Simulation summary

With r²SCAN, we obtain for NiCuAl (P3m1) an average volume per atom of 12 Å^3/atom. Calculations on YBi2O4F (P4/mmm) with HSE06@PBE yield a computed minimum vertical band gap of 2.543 eV. With DFT-LDA, we obtain for Al3Cu (Pm-3m) a N(E) within ~0.4 eV of EF of 0.350 states/eV per atom. Experiment gives unstrained KTaO3 (perovskite, Pm-3m) an electron mass of 0.8 m_e (density-of-states, Seebeck coefficient). With GGA-PBE, we obtain for KTaO3 (Pm-3m) (-1.2% biaxial strain in the (001) plane) a me* of 0.39 mₑ. With PET-OMAD-S (machine-learned potential), we obtain for YGa2 (P6/mmm) (ε_biax = +3.6% in the (0001) plane) a lowest optical phonon frequency at Γ (imaginary shown as negative) of 29.61 cm-1. With vdW-DF-cx, we obtain for Hf2TiN3 (P-3m1) an average volume per atom of 11 Å^3/atom. With LDA (VWN), we obtain for antifluorite lithium telluride a computed bandgap energy of 2.3 eV. Calculations on AlB2-type scandium diboride with GGA-PBE yield a N(E) within ~0.2 eV of EF of 0.310 states/eV per atom and a mean magnitude of the group velocity on the Fermi surface of 5.963 10⁵ m/s. With PET-MAD-S 1.6+D3(BJ) (machine-learned potential), we obtain for zinc germanium nitride (R-3m) a lowest optical phonon frequency at Γ (imaginary shown as negative) of 108.2 cm-1. As measured, CaTe (Fm-3m) at ambient pressure has a volume of 31.93 Å³/atom (diffraction). Calculations on rock salt calcium telluride (P = 1 GPa) with rev-vdW-DF2 yield an average volume per atom of 31 Å^3/atom. When PbTiO3 (P4mm) is measured, the linear thermal expansion coefficient is -3.5 10⁻⁶/K (298 K). With GGA-PBEsol, we obtain for macedonite (lead titanate) (remark: doubtful) an αV/3 (300 K) of 0.269 ppm/K. With r²SCAN, we obtain for NbGa3 (I4/mmm) (-1.5% biaxial strain in the (001) plane) a N(E) within ~0.2 eV of EF of 0.137 states/eV per atom, an intraband plasma frequency ωp (isotropic average) of 2.249 eV, a ħω_p,ab of 2.148 eV, a Drude ħω_p (c-axis component) of 2.438 eV, an orientation-averaged ρλ product of 50.44 10⁻¹⁶ Ω m² and a bulk resistivity × MFP, basal plane of 60.06 10⁻¹⁶ Ω m².